Calculated properties

According to DFT-r2SCAN, tetragonal ScSF in P4/nmm, #129 has a formation enthalpy of -3.0 eV atom⁻¹.

At the HSE06+D3 level, monoclinic Mo₃WS₄Se₄ in Pm, #6 shows an average nearest-neighbor distance around S (CN = 3) of 2.382 Å.

At the DFT-HSE06 level, hexagonal Fr₂ZnCdAs₂ in P-6m2, #187 (superlattice with a 2 + 2 repeat) shows a bulk modulus B of 28 GPa.

At the HISS level, tetragonal Mn₂FeIr₂CoAlGa in P-4m2, #115 (superlattice with a 2 + 2 repeat) shows a theoretical VBM–CBM gap of 0.0 eV.

According to DFT-PBEsol, Zr2CN in Pmmm (3 + 3 superlattice) has a volume of 12 Å3/atom.

According to SevenNet-0 (machine-learned potential), orthorhombic TaNbPt in Fmmm, #69 has a formation enthalpy of -0.4 eV atom⁻¹.

According to DFT-PBEsol, monoclinic IrRhCo₈ in P2/m, #10 (superlattice with a 1 + 1 repeat) has a volume of 11 Å3/atom.

According to DFT-HSE06, Rb2K2ZnCdPbSn in Cm (1 + 1 superlattice) has a volume of 40 Å3/atom.

At the OFR2 level, orthorhombic calcium iridate (CaIrO₃) in Cmcm, #63 shows a DOS near EF (about ±0.4 eV) of 0.456 states/eV per atom and a largest local magnetic moment (spin contribution) of 0.452 μB.

According to rMS-RPBEl, tetragonal HfCrCu₆ in P4/mmm, #123 (superlattice with a 1 + 1 repeat) has a formation enthalpy of 0.1 eV atom⁻¹.

At the PET-MAD-S 1.6 (machine-learned potential) level, orthorhombic OsRuAl₄ in Pmc2₁, #26 (superlattice with a 1 + 1 repeat) shows a polycrystalline shear modulus in the Voigt-Reuss-Hill approximation of 102.8 GPa, a polycrystalline Young's modulus (Hill) of 256.0 GPa, a highest phonon frequency at q = 0 for the cell used in the calculation of 443.2 cm^-1, a polycrystalline Poisson's ratio ν (Hill average) of 0.245, a longitudinal wave velocity of the polycrystalline aggregate of 6.194 km/s and a polycrystalline shear wave velocity of 3.600 km/s.

At the DFT (LDA) level, orthorhombic CoRhIn₄ in Pmmm, #47 (superlattice with a 1 + 1 repeat) shows a DOS near EF (about ±0.4 eV) of 0.605 states/eV per atom.

At the DFT-HSE06 level, trigonal Ir₃PtNi₂ in P3m1, #156 (remark: doubtful: the cells may be in different spin or electronic states, so their differences needn't come from the stated change) shows a net spin moment of 0.5 μB per atom.

At the PBEsol+SOC level, hexagonal Ba₂Co₃Rh₃Pb₄ in P6/mmm, #191 (superlattice with a 1 + 1 repeat) shows a theoretical VBM–CBM gap of 0.0 eV.

At the DFT-PBEsol level, monoclinic ordered YSi₁.₅Ge₁.₅ in C2/m, #12 (superlattice with a 2 + 2 repeat) shows a DOS near EF (about ±0.4 eV) of 0.342 states/eV per atom.

According to DD-r²SCANH, CsNiCl3-type cesium cadmium bromide has a theoretical VBM–CBM gap of 5.6 eV. Experiment gives it an optical gap of 4.1 eV (experimental value quoted from earlier work).

At the BEEF-vdW level, hexagonal tantalum diboride shows a volume of 9 Å3/atom. When it is measured, the volume is 8.98 Å³/atom (diffraction).

At the HSE06+D3(BJ) level, tetragonal germanium disulfide (GeS₂) in P4₂/nmc, #137 shows an optical transition energy (median) of 7.165 eV.

According to DFT-PBEsol, MnP-type ZrTe in Pnma has a DOS near EF (about ±0.4 eV) of 0.482 states/eV per atom.

According to DFT-PBEsol, tetragonal UCo₂Ni₂Sn in P-4m2, #115 (superlattice with a 2 + 2 repeat) has a net spin moment of 0.0 μB per atom.

At the DFT-HSE06 level, trigonal AgLaPd₂Al₂ in P-3m1, #164 shows a volume of 20 Å3/atom.

According to DFT-HSE06, tetragonal ordered ZnSe₀.₅S₀.₅ in P-4m2, #115 (superlattice with a 2 + 2 repeat) has a theoretical VBM–CBM gap of 2.7 eV.

At the DFT-HSE06 level, orthorhombic RbKNb₂O₆ in Amm2, #38 (superlattice with a 1 + 1 repeat) shows a volume of 13 Å3/atom.

At the r²SCAN+D3(BJ) level, an isolated sheet of indium suboxide (In₂O) (parallel-stacked bilayer with In directly above non-interfacial In) shows an a-axis lattice constant of 3.173 Å, a ⟨dNN⟩ of 2.409 Å, a height difference Δz between the highest and lowest atoms of 9.969 Å and a vertical separation of the two layer centers of 6.842 Å.